## Sc10Ge3Sb3 (P-62m)
r2SCAN+rVV10 results
K0: 87 GPa

## TaW4N6 (P6_3/mcm)
r2SCAN results
K0: 342 GPa

## Pb4Sn11VTe16 (Cm)
r2SCAN+rVV10 results
K0: 37 GPa

## Ga2BiSb (I-42d)
r2SCAN+rVV10 results
K0: 50 GPa

## Cu6ZnGe (P-6m2)
r2SCAN+rVV10 results
K0: 155 GPa

## K2Cd(SeO4)2·2H2O (P-1)
r2SCAN results
K0: 34 GPa

## TlTi8Nb8Sb7O48 (P1)
r2SCAN results
K0: 108 GPa

## Y3RuGe3 (C2/m)
r2SCAN results
K0: 96 GPa

## Ni2RhB (Pnma)
r2SCAN results
K0: 260 GPa

## Ni3Ir7 (C2/m)
r2SCAN results
K0: 312 GPa

## Y2ScPt (Pnma)
r2SCAN results
K0: 61 GPa

## BiAl7Si16O42(O2)3 (P1)
r2SCAN+rVV10 results
K0: 60 GPa

## YCu (Pm-3m)
r2SCAN results
K0: 75 GPa
expt.: bulk modulus 70.1 GPa (single crystal, from measured single-crystal elastic constants)

## CdGeI4 (C2/m)
r2SCAN+rVV10 results
K0: 18 GPa

## Ag5Au2 (C2/c)
r2SCAN results
K0: 115 GPa

## B2 PdCu (Pm-3m)
r2SCAN results
K0: 174 GPa

## LiAgV2O4F4 (P2/c)
r2SCAN+rVV10 results
K0: 75 GPa

## Mg7NiIn8F40 (P-1)
r2SCAN results
K0: 94 GPa

## LiSn3 (Pm-3m)
r2SCAN+rVV10 results
K0: 49 GPa

## Cu3PTe4 (I-42m)
r2SCAN+rVV10 results
K0: 62 GPa

## Ac4Ir2Cl (R-3m)
r2SCAN+D4 results
K0: 37 GPa

## CuCd2GaTe4 (I-4)
r2SCAN results
K0: 47 GPa

## Li4Pr3Ge4 (Immm)
r2SCAN results
K0: 60 GPa

## FeCo3Ge (Cmcm)
r2SCAN results
K0: 189 GPa